DFT results

formula  symmetry  case  method  remark  result  experiment
SnSi7  P-43m  -  DFT-LDA  -  atomic volume 21.4 Å^3/atom  -
Sc4In3GaN8  Pm  -  MACE-MPA-0 (machine-learned potential)  without LO-TO splitting  highest phonon wavenumber at q = 0 (without LO–TO splitting) 573 1/cm  -
Sc2Au2O3Se3  C2  uniaxial [100] strain of -1%  PET-OMAD-S+D3(BJ) (machine-learned potential)  -  E_strained − E_unstrained 0.821 meV atom⁻¹; uniaxial stress (tension positive) -1.508 GPa  -
wurtzite boron monophosphide  -  -  DFT (PBEsol)  -  theoretical bandgap energy 0.91 eV  BP (zinc blende, F-43m): band gap 2.0 eV
SrTaNb2O6  Amm2  -  DFT-LDA  -  atomic volume 12.2 Å^3/atom  -
Cd5HgSe6  P-3m1  2 GPa  DFT (PBEsol)  -  theoretical bandgap energy 0.00 eV  -
Ni4SiGe3  Pm  6 GPa  DFT (PBEsol)  -  atomic volume 12.4 Å^3/atom  -
LiCaInF6  P-31c  -  DFT-LDA  doubtful: it includes the strain energy of another functional's geometry  formation energy per atom -3.25 eV/atom  -
PtSTe  P-6m2  -  PBE+D3(BJ)  -  atomic volume 20.6 Å^3/atom  -
α-titanium  -  ε = +2.25% along [0001], all other strain components zero  EAM (force field)  without LO-TO splitting  highest phonon wavenumber at q = 0 (without LO–TO splitting) 293 1/cm  -
GaAlAs2  P3m1  (0001) in-plane biaxial strain of -1.6%  DFT (PBEsol)  -  theoretical bandgap energy 0.85 eV  -
cubic SrNbO3  -  (110) in-plane biaxial strain of -0.75%  SevenNet-l3i5 (machine-learned potential)  -  E_strained − E_unstrained 1.276 meV atom⁻¹; mean in-plane stress σ∥ (positive = tensile) -2.006 GPa  -
cubic BaZrO3  Pm-3m  -  HSE06@PBE  -  theoretical bandgap energy 4.97 eV  band gap 5.0 eV (perovskite, powder, optical spectroscopy)
LiNbO3-type MgTiO3  R3c  -  SevenNet-0 (machine-learned potential)  -  stiffness matrix element C44 54.47 GPa; νH 0.314; polycrystalline longitudinal sound velocity 7.918 km s⁻¹; transverse wave speed cT in a polycrystalline solid 4.125 km s⁻¹; ΘD (elastic) 626.5 K  MgTiO3 (R-3): Debye temperature 687 K (from elastic constants, from the density and sound velocities measured by Liebermann); MgTiO3 (ilmenite structure, R-3): longitudinal speed of sound 8.38 km/s (polycrystal), transverse speed of sound 4.49 km/s (polycrystal)
zinc monoselenide  P63mc  in the ZnS lattice  DFT (PBE)  without LO-TO splitting  highest phonon wavenumber at q = 0 (without LO–TO splitting) 277 1/cm  unstrained ZnSe (zinc blende, F-43m): highest zone-centre phonon 205 cm⁻¹ (powder, 300 K, Raman scattering)
BaPI  Cc  +1.2% biaxial strain in the (100) plane  HSE06@PBE  -  theoretical lowest direct band-gap energy E_dir 0.938 eV  -
CdZnS2  P3m1  -  HSEsol  -  theoretical lowest direct band-gap energy E_dir 2.204 eV  -
Hf2ZrSnO8  Cmmm  6 GPa  DFT (PBE)  -  theoretical bandgap energy 2.87 eV  -
AgAlTe2  R-3m  -  SevenNet-l3i5 (machine-learned potential)  -  GH 8.27 GPa; Young's modulus (Voigt–Reuss–Hill average) 23.49 GPa; stiffness matrix element C11 79.90 GPa; stiffness matrix element C12 32.95 GPa; stiffness matrix element C13 35.91 GPa; stiffness matrix element C33 73.98 GPa  -
CoAuCu  P3m1  2.5 GPa  PW91  -  D(E) averaged from about 0.2 eV below to about 0.2 eV above EF 0.865 states/eV per atom; largest on-site spin moment 1.777 μ_B  -
KLaTi2O6  P4/mmm  -  r2SCAN meta-GGA  doubtful  formation energy per atom -3.35 eV/atom  -
AlCu  Pm-3m  -  DFT (PBE)  -  D(E) averaged from about 0.2 eV below to about 0.2 eV above EF 0.339 states/eV per atom; ⟨vF⟩ 8.909 10⁵ m/s  -
KSrZrBiO6  F-43m  -  DFT (PBE)  -  formation energy per atom -2.19 eV/atom  -
CaCdCl4  C2/m  -  DFT-LDA  -  effective mass of electrons 0.44 m_0  -